Within PBEsol+SOC, Cr2PdTe6 in P-31m is found to have a net magnetization of 0.57 μB per atom.

Within PET-OMAD-S (machine-learned potential), hexagonal NaScO<sub>2</sub> in No. 194 is found to have an atomic volume of 11.7 Å³ per atom. When NaScO2 (R-3m) is measured, the volume is 11.77 Å³/atom (diffraction).